At the r2SCAN meta-GGA level, V2IrB2 (vanadium iridium boride) [P4/mbm] shows a volume of 10 Å^3/atom.
At the r2SCAN meta-GGA level, W2B (tungsten boride) [I4/m] shows a volume of 12 Å^3/atom. Experiment gives W2B (I4/mcm) a volume of 12.26 Å³/atom (diffraction).
According to r2SCAN meta-GGA, RbPbBO3 [P3] has a volume of 21 Å^3/atom.
According to DFT (PBEsol), KMg2Zn2P3 [R-3m] has a volume of 21 Å^3/atom.
According to r²SCAN+rVV10, CaCuSi (calcium copper silicide) [P-6m2] has a volume of 20 Å^3/atom.
At the r²SCANh level, CsLiTeO3 [R3m] shows a volume of 20 Å^3/atom.
According to r2SCAN meta-GGA, half-Heusler LiAlGe has a volume of 18 Å^3/atom. As measured, LiAlGe (F-43m) has a volume of 17.81 Å³/atom (293 K, diffraction).
According to r2SCAN meta-GGA, CaTiN2 [P4/nmm] has a volume of 13 Å^3/atom. Experiment gives CaTiN2 (Pmmn) a volume of 13.41 Å³/atom (293 K, diffraction).
At the rev-vdW-DF2 level, Sr2Bi2IBr [P4mm] shows a volume of 34 Å^3/atom.
At the r²SCAN+rVV10 level, HgIn2NbF6 [P-3] shows a volume of 17 Å^3/atom.
At the r2SCAN meta-GGA level, Ga3AlSn4O4(BO3)4 [P-1] shows a volume of 12 Å^3/atom.
At the r2SCAN meta-GGA level, ScHf3Ti2C (scandium hafnium titanium carbide) [R3m] shows a volume of 19 Å^3/atom.
At the DFT (PBE) level, Zr4Cu3 [P6/mmm] shows a volume of 18 Å^3/atom.
According to r²SCAN+rVV10, Bi4Re2O13 [P1] has a volume of 17 Å^3/atom.
According to r2SCAN meta-GGA, CrB-type VB has a volume of 9 Å^3/atom. As measured, it has a volume of 9.43 Å³/atom (diffraction).
At the r2SCAN meta-GGA level, Rb2BaSnF6 (rubidium barium tin fluoride) [R3] shows a volume of 21 Å^3/atom.